Compound & Space group & Case & Functional & Remark & Result & lab value \\
\hline
ordered Ga0.6Al0.4N & I-4m2 & +2% uniaxial strain along [100] & PET-MAD-S 1.6 (machine-learned potential) & - & energy relative to the unstrained cell 3.918 meV/atom; uniaxial stress, positive in tension 5.752 GPa & - \\
Pt7Cu & Fm-3m & - & PET-OMat-S (machine-learned potential) & - & energy of formation -0.07 eV/atom & - \\
Eu3Fe2Sn3 & Cmcm & - & PBE+U & - & lattice constant a 4.709 Å; lattice constant b 11.63 Å; lattice constant c 15.67 Å & - \\
BiSb3S2Te4 & R3m & -2.4% biaxial strain in the (001) plane & PET-OMat-S+D3(BJ) (machine-learned potential) & - & volume 29.2 Å³/atom & - \\
Fe2CoPd & P4/mmm & -3.6% biaxial strain in the (001) plane, other dimensions held & DFT (PBE) & - & net moment 1.85 μB/atom & - \\
In2GaSb2P & Cm & - & DFT (PBE) & - & bulk modulus 46 GPa & - \\
Nb2Si2CGe3 & Amm2 & - & DFT (PBE) & - & density of states within about 0.2 eV of the Fermi level 0.682 states/eV per atom & - \\
HfSnSi2O8 & I-4m2 & -0.5% biaxial strain in the (001) plane & DFT (PBEsol) & - & volume 10.6 Å³/atom & - \\
Ta3WC2N2 & Cm & - & PET-OMAD-S (machine-learned potential) & - & lowest optical phonon at the zone centre (negative if imaginary) 141.8 cm⁻¹ & - \\
ReWS2Se2 & - & two-dimensional crystal & r2SCAN meta-GGA & doubtful & work function 4.70 eV & - \\
SrPbZr2O6 & Pmm2 & -0.8% biaxial strain in the (010) plane & DFT (PBE) & - & energy relative to the unstrained cell 1.512 meV/atom; mean in-plane stress, positive in tension -1.954 GPa & - \\
MgSnN2 & R3m & - & DFT-LDA & - & shear modulus (Hill average) 63.89 GPa; Young's modulus (Hill average) 163.9 GPa; elastic constant C11 244.3 GPa; elastic constant C12 85.68 GPa; elastic constant C13 56.13 GPa; elastic constant C33 249.6 GPa & - \\
MoW3S2Se6 & - & two-dimensional crystal, +1.5% biaxial strain in its plane & DFT (PBE) & doubtful & electron affinity 3.79 eV & - \\
Cd2Co3O5 & I-4m2 & - & r2SCAN meta-GGA & doubtful: it includes the strain energy of another functional's geometry & energy of formation -1.10 eV/atom & - \\
θ-Al2O3 & C2/m & -1.5% biaxial strain in the (001) plane & DFT-LDA & - & volume 8.9 Å³/atom & unstrained Al2O3 (C2/m): volume 9.37 Å³/atom (diffraction) \\
GeSi5 & I-4m2 & - & HSE06@PBE & - & computed band gap 1.13 eV & - \\
InGaPSb & P3m1 & +1.6% biaxial strain in the (0001) plane & PET-OMAD-S (machine-learned potential) & - & volume 27.5 Å³/atom & - \\
ordered Zr0.5Ti0.5O2 & Cm & +3% biaxial strain in the (001) plane, other dimensions held & DFT (PBEsol) & - & mean electron mass 0.71 m_e & - \\
AlGaAs2 & Pmn21 & - & r2SCAN+D3(BJ) & - & computed band gap 1.46 eV & - \\
antiperovskite Fe3RhN & Pm-3m & -0.5% biaxial strain in the (001) plane & DFT (PBE) & - & net moment 1.80 μB/atom & unstrained Fe3RhN (Pm-3m): saturation moment per atom 1.66 μB (powder, saturation magnetisation) \\
Ti2SiGeN4O2 & P1 & +0.5% biaxial strain in the (001) plane & MACE-MPA-0 (machine-learned potential) & - & energy relative to the unstrained cell 0.270 meV/atom; mean in-plane stress, positive in tension 0.586 GPa & - \\
LaSb5O12 & R-3m & - & PW91 & doubtful & mean electron mass 1.35 m_e & - \\
ordered In0.375Al0.625P & P3m1 & - & r2SCAN meta-GGA & - & energy of formation -0.57 eV/atom & - \\
Ta2WN3 & P-62m & - & DFT (PBE) & - & lowest optical phonon at the zone centre (negative if imaginary) 143.9 cm⁻¹ & - \\